Calculated properties

Within r2SCAN, MgPd₂Sn₂ in P3m1 is found to have a density of 8.01 g/cm³, an energy above competing phases of 11 meV/atom, a cohesive energy of 3.83 eV/atom and a states at Fermi level of 0.36 per eV per atom.
Within r2SCAN+rVV10, for the best-conducting or the mean polarisation, CaInN in P4/nmm (wavelength: 633, thickness: 10) is found to have an energy of the lowest plasmon for the best-conducting or the mean polarisation of 11.26 eV.
ZrSiS (zirconium silicon sulfide) in P4/nmm was studied in anisotropic Eliashberg theory in PBEsol, where its superconducting temperature by anisotropic Eliashberg theory equals 0.0 K.
PbGeCl2F2 in Cm was studied in r2SCAN, where its calculated band gap equals 3.67 eV.
Within r2SCAN, Mg₃In₂N₄ in C2 is found to have a calculated least direct gap of 1.01 eV.
Within r2SCAN, FePS in P2₁/c is found to have a density of 5.06 g/cm³, an energy above competing phases of 15 meV/atom and a cohesive energy of 4.13 eV/atom. When FePS (P21/c) is measured, the density is 4.84 g/cm³ (arsenopyrite type, 298 K, X-ray density).
Within r2SCAN+rVV10, BaMg₂SnGe in P4/nmm is found to have a net moment of 0.00 μB/atom.
Within HSE06, TlSbS₂ (thallium antimony disulfide) in C2/c is found to have an energy of formation of -0.35 eV/atom.
Li₂BiCo₃O₈ in R3̄m was studied in r2SCAN+U, where its shear modulus equals 79 GPa and its Young's modulus equals 198 GPa.
Within r2SCAN+rVV10, RaZrO₃ in Pm3̄m is found to have a density of 8.00 g/cm³, an energy above competing phases of -57 meV/atom and a cohesive energy of 6.84 eV/atom.
Within r2SCAN+U, RaBaNi₂O₆ in Pmmn is found to have an energy of formation of -1.84 eV/atom.
Na₅LiAl₂F₁₂ in R3 was studied in a learned potential, harmonic, on a structure that the potential relaxed and DFT didn't, where its lowest optical phonon at Γ (negative if imaginary) by a learned potential equals 71 cm⁻¹, its highest phonon at Γ without the LO shift by a learned potential equals 694 cm⁻¹, its lowest phonon among the waves that double the cell (negative if imaginary) by a learned potential equals 45 cm⁻¹, its most imaginary phonon (negative, or 0 if there is none) by a learned potential equals 0 cm⁻¹, its top of the phonon spectrum by a learned potential equals 696 cm⁻¹ and its mean phonon frequency by a learned potential equals 298 cm⁻¹.
Within r2SCAN, CsNb₃O₆(SeO₃)(TeO₃) in P6₃ is found to have a least principal strain coefficient in a field along the polar axis of 2.4 pC/N, a largest coupling of a shear thickness vibration of 2.4 %, a largest transverse coefficient e31,f of a clamped film of 0.43 C/m² and a largest harvesting figure e31,f²/ε of 2.0 GPa.
Cs₃Rb(TeO₃)₂ in P321 was studied in r2SCAN+rVV10, where its density equals 4.67 g/cm³, its energy above competing phases equals -3 meV/atom and its cohesive energy equals 3.78 eV/atom.
Within r2SCAN+rVV10, Ca₂PCl in R3̄m is found to have a mean electron mass of 0.48 m_e.
Within r2SCAN+rVV10, CeNBr in P4/nmm is found to have an energy of formation of -1.99 eV/atom.
perovskite MgGeO3 in Pnma was studied in DD-r2SCANH with spin-orbit coupling, where its calculated band gap equals 6.36 eV. Experiment gives MgGeO3 (Pbca) an optical gap of 5.68 eV (polycrystal, 295 K, diffuse reflectance).
Within PBEsol, Ti2Se2S in Immm is found to have an energy of formation of -1.27 eV/atom.
Within r2SCAN+rVV10, YCl (yttrium monochloride) in R3̄m is found to have an energy of formation of -1.82 eV/atom.
Na2ZnH4 in I4/mmm was studied in r2SCAN+rVV10, where its energy of formation equals -0.16 eV/atom.
Within PBEsol, TiCoAl₅ in P4/mmm is found to have an energy of formation of -0.43 eV/atom.
Within r2SCAN+rVV10, Cd₂SeCl₂ in P3̄m1 is found to have a holes' distance to the next band at their edge of 0.00 eV, an electrons' least distance to the next band, among the states near their edge of 2.93 eV, a holes' least distance to the next band, among the states near their edge of 0.00 eV, a distance from the electrons' edge to the other spin's of 0.00 eV, a distance from the holes' edge to the other spin's of 0.00 eV and a mean electron mass within the layers of 0.27 mₑ.
Within r2SCAN+rVV10, MnAl₂Te₄ in I4̄ is found to have a mean electron mass of 1.49 m_e.
Within r2SCAN+rVV10, Tl2HgSnTe4 in I-42m is found to have an energy of formation of -0.29 eV/atom.